Simulation summary

DFT-PBEsol run on Si4GeSn3 [R3, No. 146] finished: elastic constant C33 = 92.79 GPa, elastic constant C44 = 32.68 GPa, Poisson's ratio (Hill average) = 0.205, Vickers hardness (empirical estimate) = 4.768 GPa, longitudinal speed of sound in a polycrystal = 4.107 km/s, transverse speed of sound in a polycrystal = 2.501 km/s
DFT (r2SCAN) run on hafnium oxide (HfO2) [P4_2/nmc, No. 137], external pressure of 5 GPa finished: elastic constant C33 = 373.3 GPa, elastic constant C44 = 38.60 GPa, Poisson's ratio (Hill average) = 0.329, longitudinal speed of sound in a polycrystal = 5.660 km/s, transverse speed of sound in a polycrystal = 2.858 km/s, elastic Debye temperature = 433.2 K [experiment: HfO2 (P21/c) at ambient pressure: Debye temperature = 484 K (polycrystal, from elastic constants, from sonic-resonance elastic moduli); HfO2 (phase not stated) at ambient pressure: Poisson's ratio = 0.2]
DFT-PBEsol run on Pt2Zn4AlSi [P-6m2, No. 187] finished: elastic constant C33 = 264.9 GPa, elastic constant C44 = 34.05 GPa, Poisson's ratio (Hill average) = 0.334, longitudinal speed of sound in a polycrystal = 4.703 km/s, transverse speed of sound in a polycrystal = 2.348 km/s, elastic Debye temperature = 317.6 K
DFT-PBEsol run on wurtzite cadmium selenide, external pressure of 6 GPa finished: elastic constant C33 = 106.5 GPa, elastic constant C44 = 8.69 GPa, Poisson's ratio (Hill average) = 0.445, longitudinal speed of sound in a polycrystal = 3.843 km/s, transverse speed of sound in a polycrystal = 1.207 km/s, elastic Debye temperature = 138.6 K [experiment: CdSe (P63mc) at ambient pressure: C33 = 84.3 GPa, C44 = 13.15 GPa (single crystal, 300 K), Poisson's ratio = 0.37, longitudinal speed of sound = 3.63 km/s, transverse speed of sound = 1.54 km/s (single crystal, 300 K, piezoelectrically active shear mode), Debye temperature = 181 K]
hybrid DFT (HSE06) run on Hf2Ti2Al3 [P6/mmm, No. 191] finished: elastic constant C33 = 207.1 GPa, elastic constant C44 = 84.49 GPa, Poisson's ratio (Hill average) = 0.177, longitudinal speed of sound in a polycrystal = 5.917 km/s, transverse speed of sound in a polycrystal = 3.708 km/s, elastic Debye temperature = 464.9 K
DFT-PBEsol run on VFe4AlPb2 [R-3m, No. 166] finished: elastic constant C33 = 259.7 GPa, elastic constant C44 = 71.79 GPa, Poisson's ratio (Hill average) = 0.334, longitudinal speed of sound in a polycrystal = 5.061 km/s, transverse speed of sound in a polycrystal = 2.526 km/s, elastic Debye temperature = 354.1 K
DFT-PBEsol run on Nb2AlSb3 [P-4m2, No. 115] finished: elastic constant C33 = 271.1 GPa, elastic constant C44 = 80.14 GPa, Drude plasma energy (mean over directions) = 1.903 eV, Drude plasma energy (in the basal plane) = 1.941 eV, Drude plasma energy (along c) = 1.823 eV, resistivity times mean free path, ρλ (mean over directions) = 51.24 10⁻¹⁶ Ω m²
DFT-PBEsol run on ZnY2 [P4/mmm, No. 123] finished: elastic constant C33 = 72.07 GPa, elastic constant C44 = 37.65 GPa, Drude plasma energy (mean over directions) = 2.808 eV, Drude plasma energy (in the basal plane) = 3.090 eV, Drude plasma energy (along c) = 2.134 eV, resistivity times mean free path, ρλ (mean over directions) = 17.09 10⁻¹⁶ Ω m²